DFT results

compound; space group; method; remark; result; lab value
B1 LiCl; -; PBEsol; -; volume 16.2 Å³ per atom; volume 17.00 Å³/atom (diffraction)
MgLi3; P63/mmc; PBE+D3(BJ); doubtful; density of states at the Fermi level 0.379 states/eV per atom; -